Computed values

Calculations on MoS$_{2}$Se$_{2}$W in P3m1, trigonal with PBE+D3(BJ) yield a formation enthalpy of -0.80 eV atom⁻¹.
With GGA-PBEsol, we obtain for BaCuZrO4 in I4mm a formation enthalpy of -2.36 eV atom⁻¹.
Calculations on MoNbSSe$_{3}$ in P3m1, trigonal with PBE+D3(BJ) yield a formation enthalpy of -0.82 eV atom⁻¹.
With DFT-LDA, we obtain for Ga$_{2}$In$_{2}$P$_{3}$Sb in Amm2, orthorhombic a formation enthalpy of -0.19 eV atom⁻¹.
Calculations on As$_{3}$HfSeZr in P4mm, tetragonal with GGA-PBE (remark: doubtful: it includes the strain energy of another functional's geometry) yield a formation enthalpy of -0.87 eV atom⁻¹.
Calculations on MgO$_{2}$Sn in P2$_{1}$/m, monoclinic with MACE-MPA-0 (machine-learned potential) (remark: doubtful: it includes the strain energy of another functional's geometry) yield a formation enthalpy of -1.93 eV atom⁻¹.
Calculations on Ge$_{4}$NbSi$_{4}$Ti$_{3}$ in C2, monoclinic with PET-OMat-S (machine-learned potential) yield a formation enthalpy of -0.47 eV atom⁻¹.
Calculations on C$_{2}$Si$_{5}$ in R3m, rhombohedral with GGA-PBEsol yield a formation enthalpy of 0.62 eV atom⁻¹.
With GGA-PBEsol, we obtain for PbSe$_{6}$SnTi$_{2}$ in P4/mmm, tetragonal a formation enthalpy of -0.54 eV atom⁻¹.
With r²SCAN, we obtain for Na3SrYSe4 in P-43m a formation enthalpy of -1.49 eV atom⁻¹.
With WC, we obtain for Bi2ScAlO6 in P4/mmm (remark: doubtful: it includes the strain energy of another functional's geometry) a formation enthalpy of -2.27 eV atom⁻¹.
With SCAN, we obtain for cubic perovskite NaNbO$_{3}$ (remark: doubtful: it includes the strain energy of another functional's geometry) a formation enthalpy of -2.79 eV atom⁻¹. Measurements on NaNbO3 (orthorhombic perovskite, Pbcm) find a formation enthalpy of -1299 kJ/mol (powder, 298 K, oxide melt solution calorimetry with thermochemical cycle).
Calculations on B$_{2}$Co$_{2}$FeNi in Cm, monoclinic with PET-OMat-S (machine-learned potential) yield a formation enthalpy of -0.26 eV atom⁻¹.
With DFT-LDA, we obtain for KScHf2O6 in P4/mmm (remark: doubtful: it includes the strain energy of another functional's geometry) a formation enthalpy of -3.38 eV atom⁻¹.
With r²SCAN, we obtain for NbSi$_{4}$TiW$_{2}$ in Pmm2, orthorhombic a formation enthalpy of -0.19 eV atom⁻¹.
With PET-OMAD-S (machine-learned potential), we obtain for AuCu$_{3}$In$_{4}$ in P2/m, monoclinic a formation enthalpy of -0.03 eV atom⁻¹.
Calculations on Br$_{2}$SSr$_{2}$ in Ibam, orthorhombic with DFT-LDA (remark: doubtful: it relaxed to a cell whose proportions differ from the given one's by over 8%) yield a formation enthalpy of -2.46 eV atom⁻¹.
With r²SCAN, we obtain for CuRhTi$_{2}$ in P4/mmm, tetragonal (remark: doubtful: it includes the strain energy of another functional's geometry) a formation enthalpy of -0.43 eV atom⁻¹.
Calculations on Au3Si in Fm-3m with PET-OMat-S (machine-learned potential) yield a formation enthalpy of 0.15 eV atom⁻¹.
With DFT-LDA, we obtain for Sr2TiSnO6 in P4/mmm (remark: doubtful: it includes the strain energy of another functional's geometry) a formation enthalpy of -3.04 eV atom⁻¹.
With GGA-PBE, we obtain for Al$_{2}$GaP$_{3}$ in Cc, monoclinic (remark: doubtful: it includes the strain energy of another functional's geometry) a formation enthalpy of -0.55 eV atom⁻¹.
Calculations on CGaGeV in R3m, rhombohedral with PET-OMAD-S (machine-learned potential) yield a formation enthalpy of 0.35 eV atom⁻¹.
Calculations on Sr3NbZr2O9 in P4/mmm with SevenNet-l3i5 (machine-learned potential) yield a formation enthalpy of -3.03 eV atom⁻¹.
With GGA-PBE, we obtain for Cr3Si-type Nb$_{3}$Si (remark: doubtful: it includes the strain energy of another functional's geometry) a formation enthalpy of -0.35 eV atom⁻¹.